Simulation summary

DFT-PBE run on monoclinic Ta3Nb7Si4B2 (Cm) finished: formation energy = -0.67 eV per atom
DFT (r2SCAN) run on orthorhombic Yb2In (Pnma) finished: volume = 29.1 Å³ per atom
DFT (r2SCAN) run on rhombohedral Cs5Pb3F15 (R3m) finished: density = 5.47 g/cm³, energy above competing phases = 19 meV/atom, cohesive energy = 3.74 eV/atom
DFT (r2SCAN) run on monoclinic NbTcO4 (P21) finished: largest altermagnetic splitting = 0.53 eV, mean altermagnetic splitting = 0.115 eV, lead of the best altermagnetic order over the best other = -1.4 meV per magnetic atom
DFT (r2SCAN) run on rhombohedral ZnMnF6 (R-3) finished: calculated band gap = 2.98 eV
DFT (r2SCAN) run on tetragonal Ca4LaC2 (I4/mmm) finished: largest atomic moment = 0.05 μB, magnetisation = 0.05 T, size of the spin polarisation at Fermi level = 23 %, lead of parallel spins over the best other order = 32.4 meV per magnetic atom
r²SCAN+rVV10 run on VMoO4F3 (Cmc21) finished: volume = 12.8 Å³ per atom
DFT-PBE run on monoclinic VFeB8 (P2/m) finished: volume = 7.5 Å³ per atom
r²SCAN+U run on LiFe4RuO8 (C2/m) finished: largest atomic moment = 3.91 μB, magnetisation = 0.08 T, lead of parallel spins over the best other order = -178 meV per magnetic atom
DFT (LDA) run on monoclinic BiHgS2Cl (C2/m) finished: volume = 24.9 Å³ per atom
DFT-PBE run on cubic KBaHgBi (F-43m) finished: volume = 38.1 Å³ per atom
G0W0 with the Wannier-Mott model (from r²SCAN) run on tetragonal Ba2ZrSnO6 (P4/mmm) finished: energy of the lowest direct exciton by G0W0 and the Bethe-Salpeter equation = 4.58 eV
DFT-PBE run on triclinic FeGa2SiO6 (P-1) finished: volume = 10.8 Å³ per atom
DFT (r2SCAN) run on Ruddlesden-Popper Sr3Co2O7 (remark: the magnetic order is undecided) finished: magnetic moment = 0.00 μB per atom
DFT-PBE run on monoclinic Li3CoH6 (P21/c) finished: formation energy = -0.32 eV per atom
r²SCAN+U+rVV10 run on monoclinic CoPtI6 (C2) finished: density = 6.18 g/cm³
DFT (r2SCAN) run on monoclinic LiSrCrN3 (P21) finished: magnetic moment = 0.00 μB per atom
hybrid DFT (HSE06) run on rhombohedral Sr4HgSn2 (R-3m) finished: calculated least direct gap = 0.99 eV
a learned potential, in random cells that it relaxed and DFT didn't run on orthorhombic LiMnO2 (Pmmn), pair: Li Mn finished: ordering energy by a learned potential = 66 meV per atom
r²SCAN+U run on orthorhombic CeU2O7 (Imm2) finished: calculated band gap = 0.57 eV
DFT (r2SCAN) run on rhombohedral CaBi2Se2S2 (R-3m) finished: formation energy = -1.00 eV per atom
DFT (r2SCAN) run on B2 LuIr (Pm-3m) finished: volume = 18.6 Å³ per atom; vs measured: volume 18.46 Å³/atom (diffraction)
r²SCAN+rVV10 run on monoclinic CaPdO2 (C2/m) finished: magnetic moment = 0.00 μB per atom
DFT (r2SCAN) run on orthorhombic CsKCuP (Ama2) finished: magnetic moment = 0.00 μB per atom